When HfPtSi (F-43m) is calculated with PBE0@PBE, the theoretical widest DOS gap near the Fermi level E_F is 2.158 eV and the theoretical E_LUMO − E_HOMO is 2.158 eV.

When Se substituting for S in AuCu3OS (R3m) (1 in 4) is calculated with DFT-PBEsol, the theoretical widest DOS gap near the Fermi level E_F is 1.027 eV and the theoretical E_LUMO − E_HOMO is 1.027 eV.

When Si3Ge (#115) is calculated with DFT-PBE, the theoretical widest DOS gap near the Fermi level E_F is 0.353 eV and the theoretical E_LUMO − E_HOMO is 0.353 eV.

We ran vdW-DF-C09 on a Ga_Mn center in wolframite-type manganese molybdate (1/4 substitution) (remark: not the ground state) and found that its theoretical widest DOS gap near the Fermi level E_F is 0.224 eV and its theoretical E_LUMO − E_HOMO is 0.000 eV.

We ran HSE06@PBE on HfGeO4 (I41/a) and found that its theoretical widest DOS gap near the Fermi level E_F is 6.088 eV and its theoretical E_LUMO − E_HOMO is 6.088 eV.

When Se substituting for N (site 2 of 4) in GeSi2N4 (Cc) (1 in 16) is calculated with r2SCAN+D3(BJ), the theoretical widest DOS gap near the Fermi level E_F is 1.782 eV and the theoretical E_LUMO − E_HOMO is 0.000 eV.

We ran DFT-PBEsol on an O_N center (next to 3 In and 1 Sc) in AlScIn2N4 (#6) (doped with 6.25% oxygen) and found that its theoretical widest DOS gap near the Fermi level E_F is 0.837 eV and its theoretical E_LUMO − E_HOMO is 0.000 eV.

When a neutral Bi-on-Se antisite (site 2 of 4) in a sheet of BiSb3Se4Te2 (20-atom cell) is calculated with hybrid DFT (HSE06), the theoretical widest DOS gap near the Fermi level E_F is 0.651 eV, the theoretical E_LUMO − E_HOMO is 0.060 eV, the total spin moment per cell is 1 μ_B and the maximum local spin moment is 0.157 μ_B.

We ran PBE+D3(BJ) on 2H-molybdenum diselenide and found that its theoretical widest DOS gap near the Fermi level E_F is 0.716 eV and its theoretical E_LUMO − E_HOMO is 0.716 eV. Measurements on it find a band gap of 1.09 eV (indirect).

We ran SCAN on Bi substituting for Se (site 2 of 2) in Al4TeSe2S (P3m1) (1 in 8) (remark: doubtful) and found that its theoretical widest DOS gap near the Fermi level E_F is 0.631 eV.

When a neutral In-on-Al antisite (site 3 of 3) in InGa2Al3N6 (Cm) (36-atom cell) is calculated with HSE06@PBE, the theoretical widest DOS gap near the Fermi level E_F is 3.009 eV and the theoretical E_LUMO − E_HOMO is 3.009 eV.

When ZnMgTe2 (#115) is calculated with HSE06+D3(BJ), the theoretical widest DOS gap near the Fermi level E_F is 2.491 eV and the theoretical E_LUMO − E_HOMO is 2.491 eV.

When wurtzite MgTe (P63mc) is calculated with HSE06@PBE, the theoretical widest DOS gap near the Fermi level E_F is 3.295 eV and the theoretical E_LUMO − E_HOMO is 3.295 eV. Experiment gives MgTe (P63mc) a band gap of 3.49 eV (β, wurtzite, direct).

When a two-dimensional structure of BiSb3S3Te3 is calculated with hybrid DFT (HSE06), the theoretical widest DOS gap near the Fermi level E_F is 1.134 eV and the theoretical E_LUMO − E_HOMO is 1.134 eV.

We ran BLYP+D3 on a Te_S center in ZnCdSSe (#156) (1/9 substitution) and found that its theoretical widest DOS gap near the Fermi level E_F is 0.839 eV and its theoretical E_LUMO − E_HOMO is 0.839 eV. As measured, Cd0.5Zn0.5S0.5Se0.5 (wurtzite, P63mc) has a band gap of 2.43 eV (film, 300 K, optical transmission).

We ran HSE06+D3(BJ)-ATM on V substituting for Ti in HfTiCl8 (P2) (1 in 4) (remark: doubtful) and found that its theoretical widest DOS gap near the Fermi level E_F is 2.538 eV.

When a neutral La_Nb center (site 2 of 2) in Nb2YLaO8 (#5) (24-atom simulation cell) is calculated with HSE06@PBE, the theoretical widest DOS gap near the Fermi level E_F is 3.103 eV, the theoretical E_LUMO − E_HOMO is 1.873 eV, the total spin moment per cell is 2 μ_B and the maximum local spin moment is 0.295 μ_B.

When a neutral Ge_Si center (site 1 of 7) in Ge5Si7 (#156) (36-atom simulation cell) is calculated with hybrid DFT (HSE06), the theoretical widest DOS gap near the Fermi level E_F is 0.939 eV and the theoretical E_LUMO − E_HOMO is 0.939 eV.

When Al4P3Sb (#8) is calculated with DFT (r2SCAN), the theoretical widest DOS gap near the Fermi level E_F is 0.986 eV and the theoretical E_LUMO − E_HOMO is 0.986 eV.

We ran PBE+D3(BJ) on SnGeSi4N8 (#6) and found that its theoretical widest DOS gap near the Fermi level E_F is 2.760 eV and its theoretical E_LUMO − E_HOMO is 2.760 eV.

We ran SCAN on Al4As3Sb (#8) (at a (10-10) biaxial strain of +1.2%, indices referred to the ordered structure's axes) and found that its theoretical widest DOS gap near the Fermi level E_F is 0.735 eV and its theoretical E_LUMO − E_HOMO is 0.735 eV.

We ran DFT-PBEsol on P substituting for S (site 1 of 3) in a sheet of HfZrS3Se (16.7% P) and found that its theoretical widest DOS gap near the Fermi level E_F is 0.327 eV and its theoretical E_LUMO − E_HOMO is 0.000 eV.

We ran hybrid DFT (HSE06) on TiSnS4 (P-3m1) (under -0.8% of biaxial strain in the (0001) plane) and found that its theoretical widest DOS gap near the Fermi level E_F is 1.026 eV and its theoretical E_LUMO − E_HOMO is 1.026 eV.

When SnSi7C8 (#8) is calculated with GFN1-xTB (tight binding), the theoretical widest DOS gap near the Fermi level E_F is 2.220 eV and the theoretical E_LUMO − E_HOMO is 2.220 eV.

When a neutral As_Ga center (site 1 of 2) in Al4Ga2PAs5 (#156) (36-atom simulation cell) is calculated with HSE06@PBE, the theoretical widest DOS gap near the Fermi level E_F is 0.635 eV and the theoretical E_LUMO − E_HOMO is 0.635 eV.

We ran DFT-PBE on ZrCdN2 (#166) and found that its theoretical widest DOS gap near the Fermi level E_F is 1.769 eV and its theoretical E_LUMO − E_HOMO is 1.769 eV.

When a neutral V_Se center (site 3 of 4) in TiHg4GeSe8 (#5) (28-atom simulation cell) is calculated with HSE03, the theoretical widest DOS gap near the Fermi level E_F is 1.552 eV and the theoretical E_LUMO − E_HOMO is 1.552 eV.

When a neutral P_Al center (next to 3 P and 1 Sb) in Al2PSb (#160) (28-atom simulation cell) is calculated with HSE06@PBE, the theoretical widest DOS gap near the Fermi level E_F is 0.979 eV and the theoretical E_LUMO − E_HOMO is 0.979 eV.

We ran DFT-PBEsol on a Cd_Al center (6-fold site) in Al3YN4 (#12) (1/12 substitution) and found that its theoretical widest DOS gap near the Fermi level E_F is 1.862 eV and its theoretical E_LUMO − E_HOMO is 0.000 eV.

When AuCuAl2O4 (P-6m2) is calculated with hybrid DFT (HSE06), the theoretical widest DOS gap near the Fermi level E_F is 2.333 eV and the theoretical E_LUMO − E_HOMO is 2.333 eV.

We ran PBE0@PBE on rutile SnO2 (P42/mnm) and found that its theoretical widest DOS gap near the Fermi level E_F is 3.477 eV and its theoretical E_LUMO − E_HOMO is 3.477 eV. In the lab, it shows a band gap of 3.6 eV (300 K, optical).

When an O_N center (site 2 of 2) in β-silicon nitride (doped with 12.5% oxygen) is calculated with GFN1-xTB (tight binding), the theoretical widest DOS gap near the Fermi level E_F is 3.185 eV and the theoretical E_LUMO − E_HOMO is 0.000 eV. When undoped Si3N4 (amorphous) is measured, the band gap is 5.0 eV (approximate value).